- Ta2WNbC4 [Cmmm]: MACE-MPA-0 (machine-learned potential) lowest optical phonon at the zone centre (negative if imaginary) -59.88 cm⁻¹
- trigonal HfTaSi₂C₄ [P3m1, no. 156]: MACE-MPA-0 (machine-learned potential) (remark: without LO-TO splitting) top optical phonon 659 cm⁻¹
- YScN2 [P3m1]: PBEsol shear modulus (Hill average) 138.8 GPa, Young's modulus (Hill average) 334.1 GPa, elastic constant C11 367.4 GPa, elastic constant C12 98.24 GPa, elastic constant C13 94.17 GPa, elastic constant C33 382.4 GPa
- monoclinic Sr₄O₂SBr₂ [C2/m, no. 12]: PBEsol (remark: doubtful: two programs disagree under PBEsol) volume 26.0 Å³ per atom
- tetragonal ordered TiPtAgIn₀.₅Al₀.₅ [P4̄m2, no. 115]: LDA density of states within about 0.2 eV of the Fermi level 0.498 states/eV per atom
- rhombohedral ordered Mg₀.₅Zn₀.₅S₀.₅Se₀.₅ [R3m, no. 160], biaxial ε∥ = -2.4%, (101̄0) plane: r2SCAN calculated smallest direct gap 2.520 eV
- orthorhombic V₂Al [Cmcm, no. 63], at 9 GPa: PBEsol lowest optical phonon at the zone centre (negative if imaginary) 168.0 cm⁻¹
- Rb4AuBr3 [Cmmm]: BEEF-vdW (remark: doubtful) hole mass (harmonic mean over directions) 3.336 m_e
- Rh3CuNi4 [P4/mmm]: PBEsol volume 11.7 Å³ per atom
- tetragonal Hf₂GeSb₃ [P4̄m2, no. 115]: r2SCAN density of states within about 0.2 eV of the Fermi level 0.335 states/eV per atom, Drude plasma energy (mean over directions) 3.567 eV, Drude plasma energy (in the basal plane) 4.130 eV, resistivity times mean free path, ρλ (mean over directions) 25.08 10⁻¹⁶ Ω m², resistivity times mean free path, ρλ (in the basal plane) 19.59 10⁻¹⁶ Ω m²
- tetragonal Y₃PdGa₂ [P4/mmm, no. 123]: PET-OMat-S (machine-learned potential) energy of formation -0.70 eV per atom
- cubic Mg₄Au₄Cd₃Ga [P4̄3m, no. 215]: r2SCAN (remark: without LO-TO splitting) top optical phonon 224 cm⁻¹
- orthorhombic La₃CuGe₃ [Imm2, no. 44], biaxial ε∥ = -2%, (001) plane: r²SCAN+SOC calculated band gap 0.00 eV
- orthorhombic Hf₂AlSiGe [Imm2, no. 44]: HSE06 calculated band gap 0.00 eV
- tetragonal SrAg₂S₂ [I4₁/amd, no. 141]: r2SCAN calculated band gap 2.47 eV
- Y3NbRu4 [P4/mmm]: r2SCAN resistivity at 300 K 6.8 μΩ cm
- tetragonal RhNi₂Zn₃ [P4/mmm, no. 123]: r2SCAN density of states within about 0.2 eV of the Fermi level 0.341 states/eV per atom, Drude plasma energy (mean over directions) 4.808 eV, Drude plasma energy (in the basal plane) 5.060 eV, Drude plasma energy (along c) 4.261 eV, resistivity times mean free path, ρλ (mean over directions) 13.06 10⁻¹⁶ Ω m², resistivity times mean free path, ρλ (in the basal plane) 10.98 10⁻¹⁶ Ω m²
- orthorhombic Au₃Cu₅ [Cmmm, no. 65], biaxial ε∥ = -2.4%, (001) plane: r2SCAN density of states within about 0.2 eV of the Fermi level 0.304 states/eV per atom, energy relative to the unstrained cell 7.512 meV/atom, mean in-plane stress, positive in tension -3.834 GPa
- orthorhombic CsAuZnTe₂ [Cmme, no. 67]: PBEsol static permittivity 12.8
- monoclinic Sr₂TaNbO₇ [Cm, no. 8]: r2SCAN volume 17.8 Å³ per atom
- 1T-TaSe₂, +0.8% strain applied along the [112̄0] axis: rVV10 volume 22.9 Å³ per atom [experiment: unstrained TaSe2 (P63/mmc): volume = 21.67 Å³/atom (diffraction)]
- tetragonal In₂SeI₄ [I4/mmm, no. 139]: r2SCAN volume 41.5 Å³ per atom
- orthorhombic PbSn₂S₃ [Immm, no. 71]: PBEsol (remark: without LO-TO splitting) top optical phonon 206 cm⁻¹
- rhombohedral In₂Al₅P₃As₄ [R3m, no. 160], -1.5% strain applied along the [0001] axis: r2SCAN mean transverse strain 0.321 %